DFT results

monoclinic Sr2P2Se6 [P21/c]
functional: r²SCAN+rVV10
average volume per atom: 27 A^3/atom
measured: volume 26.68 Å³/atom (diffraction)

monoclinic Sn2OF5 [C2/m]
functional: the Bethe-Salpeter equation for an X-ray absorption spectrum (on r²SCAN's bands)
remark: at one of F's 4 sites
F K-edge XANES first-peak cross section (BSE): 1.10 Mb

hexagonal FeTa3S6 [P6322]
functional: rev-vdW-DF2
E_form: -1.1 eV/atom

orthorhombic CaAgGa [Pnma]
functional: DFT (r2SCAN)
density: 5.51 g/cm^3
energy above the lowest-energy combination of other phases: 37 meV atom⁻¹
atomisation energy per atom: 3.03 eV/atom
DOS at the Fermi level: 0.44 per eV per atom

V8GaC4 [C2/m]
functional: DFT (r2SCAN)
modulus of rigidity (G): 88 GPa
elastic modulus (E): 233 GPa

hexagonal Sc6RuTe2 [P-62m]
functional: DFT (r2SCAN)
density: 5.23 g/cm^3
energy above the lowest-energy combination of other phases: -8 meV atom⁻¹
atomisation energy per atom: 4.68 eV/atom
DOS at the Fermi level: 0.96 per eV per atom

monoclinic ZnBe2Te3 [Cc], temperature: 300, mass of: Zn, mass: 24.3
functional: Boltzmann equation in r²SCAN+rVV10, with Zn's mass set to 24.3
average lattice thermal conductivity at 300 K (BTE, r2SCAN) with the atomic mass of one element changed: 33.55 W m⁻¹ K⁻¹
largest eigenvalue of κ_lat (r2SCAN, phonon BTE, T = 300 K, one element's mass altered): 35.98 W m⁻¹ K⁻¹
smallest principal component of the lattice thermal conductivity tensor at 300 K from the Boltzmann transport equation with r²SCAN and a modified mass for one element: 30.75 W m⁻¹ K⁻¹
lattice thermal conductivity anisotropy κ_max/κ_min at 300 K with one element's mass changed (BTE, r2SCAN): 1.17
κ_lat (avg., isotopically pure, 300 K, r2SCAN-BTE, mass of one element modified): 46.17 W m⁻¹ K⁻¹
mean relative phonon linewidth at 300 K (BTE, r2SCAN, one element's mass changed): 0.39 %

Mg5FeRh6 [P4/mmm]
functional: DFT (r2SCAN)
net spin moment: 0.4 μB/atom

In2S [R-3m]
functional: HSEsol
density: 6.00 g/cm^3
energy above the lowest-energy combination of other phases: 114 meV atom⁻¹
measured: In2S (phase not stated): density 5.87 g/cm³

CuHg2GaS4 [I-42m], temperature: 300, mass of: Hg, mass: 66.6
functional: Boltzmann equation in r²SCAN, with Hg's mass set to 66.6
average lattice thermal conductivity at 300 K (BTE, r2SCAN) with the atomic mass of one element changed: 1.46 W m⁻¹ K⁻¹
largest eigenvalue of κ_lat (r2SCAN, phonon BTE, T = 300 K, one element's mass altered): 1.60 W m⁻¹ K⁻¹
smallest principal component of the lattice thermal conductivity tensor at 300 K from the Boltzmann transport equation with r²SCAN and a modified mass for one element: 1.17 W m⁻¹ K⁻¹
lattice thermal conductivity anisotropy κ_max/κ_min at 300 K with one element's mass changed (BTE, r2SCAN): 1.37
κ_lat (avg., isotopically pure, 300 K, r2SCAN-BTE, mass of one element modified): 1.46 W m⁻¹ K⁻¹
mean relative phonon linewidth at 300 K (BTE, r2SCAN, one element's mass changed): 5.46 %

Al [Fm-3m]
functional: DFT (r2SCAN)
E_form: 0.0 eV/atom

rhombohedral MgHfN2 [R-3m]
functional: DD-RSH-CAM with spin-orbit coupling
theoretical E_g: 2.4 eV

orthorhombic lanthanum dititanate [Cmc21]
functional: hybrid DFT (HSE06)
theoretical E_g: 4.4 eV
measured: La2Ti2O7 (monoclinic perovskite, P21): band gap 3.8 eV

monoclinic CaV4O6 [P21/m]
functional: r²SCAN+U
max. atomic moment: 1.77 μB
magnetization: 0.00 T
FM stabilisation energy against the most favourable competing order: -138 meV per magnetic atom

orthorhombic BaLuCuS3 [Cmcm]
functional: Boltzmann equation in the hybrid HSE06
ratio of coherences' conductivity κ_C to total lattice thermal conductivity at 300 K (Boltzmann equation, HSE06): 5.06 %
ratio of maximum to minimum directional lattice thermal conductivity at 300 K from the Boltzmann transport equation with HSE06: 2.22
HSE06 Boltzmann-transport lattice thermal conductivity κ_l along the poorest-conducting direction at 300 K: 1.75 W m⁻¹ K⁻¹
mean relative phonon linewidth at 300 K (BTE, HSE06): 1.93 %
Tr(κ_ph)/3 at 300 K at the HSE06 level: 2.58 W m⁻¹ K⁻¹

tetragonal Sr2Pt3ZnSi4 [P-4m2]
functional: r²SCAN+rVV10
average volume per atom: 18 A^3/atom

rhombohedral Al2(CN2)3 [R-3c]
functional: DFT (r2SCAN)
E_form: -0.5 eV/atom

trigonal Al4Cr2O9 [P-3c1]
functional: r²SCAN+U
net spin moment: 0.0 μB/atom

Rh2WO6 [P42/mnm]
functional: hybrid DFT (HSE06)
theoretical E_g: 1.2 eV

monoclinic MgZn2Te3 [Cc]
functional: Boltzmann equation in r²SCAN+rVV10
ratio of κ_L in the most conductive direction to that in the least conductive at 300 K (Boltzmann transport, r²SCAN): 1.12
lattice thermal conductivity along the least conductive direction at 300 K (dispersion-corrected r2SCAN): 11 W m⁻¹ K⁻¹
mean relative phonon linewidth at 300 K (BTE, r2SCAN): 1.03 %
orientation-averaged phonon thermal conductivity at 300 K from r²SCAN Boltzmann transport calculations: 11.58 W m⁻¹ K⁻¹

chalcopyrite zinc silicon phosphide
functional: DFT (r2SCAN)
optical dielectric constant calculated with r2SCAN: 9.48
measured: electronic permittivity 9.68 (along c, 300 K, infrared reflectivity)

monoclinic Cu2Ga2Te3S [C2]
functional: Boltzmann equation in r²SCAN
relative coherence contribution to the lattice thermal conductivity at 300 K (BTE, r2SCAN): 0.93 %
ratio of κ_L in the most conductive direction to that in the least conductive at 300 K (Boltzmann transport, r²SCAN): 1.08
lattice thermal conductivity along the least conductive direction at 300 K (BTE, r2SCAN): 6.92 W m⁻¹ K⁻¹
mean relative phonon linewidth at 300 K (BTE, r2SCAN): 1.51 %
orientation-averaged phonon thermal conductivity at 300 K from r²SCAN Boltzmann transport calculations: 7.13 W m⁻¹ K⁻¹

CsGaS3 [P21/c], (100) surface
functional: DFT (r2SCAN)
surface formation energy: 0.1 J/m²

orthorhombic Sc5SbS4 [Immm]
functional: G0W0@r²SCAN
G0W0 electron lifetime at 2 eV: 2.3 fs
electron IMFP at 2 eV (G0W0): 0.42 nm
electron IMFP at 5 eV (G0W0): 0.4 nm
hot-hole lifetime at 2 eV (G0W0): 7.5 fs
G0W0 hole inelastic mean free path at 2 eV: 3.2 nm